DFT results

According to r2SCAN, Ga1 Ge1 (F-43m) (remark: without LO-TO splitting) has a top zone-centre optical mode of 198 cm^-1. At the PBEsol level, beta-magnesium pyrovanadate (-3% (001) biaxial strain) shows a cell volume per atom of 12 Å³/atom. As measured, unstrained Mg2V2O7 (P-1) has a volume of 12.13 Å³/atom (diffraction). According to r2SCAN+rVV10, C3H6N10O3 (P1) (at 2 GPa) has a harmonic mean of the directional hole effective masses of 1.755 m0. According to r2SCAN+rVV10, Ag2 Mg1 Se1 Sn1 Te3 (Amm2) (Cm configuration, 42% heteroatomic pairs) (remark: doubtful: it includes the strain energy of another functional's geometry) has a formation energy from the elements of -0.4 eV per atom. At the PET-OMat-S (machine-learned potential) level, MnAl (manganese aluminum) (P4/mmm) (uniaxial [110] strain of +1.5%) shows a cell volume per atom of 13 Å³/atom. At the PET-OMat-S (machine-learned potential) level, Ni2MnSb (Pm-3m) shows a cell volume per atom of 14 Å³/atom. Experimentally, Ni2MnSb (Fm-3m) has a volume of 13.50 Å³/atom (diffraction). According to r2SCAN, Gd2S3-type yttria (at p = 10 GPa) has a cell volume per atom of 12 Å³/atom. When Y2O3 (Ia-3) at ambient pressure is measured, the volume is 14.87 Å³/atom (diffraction). According to PBEsol, Y2ScAlN4 (C2/m) has a bulk modulus B of 189 GPa.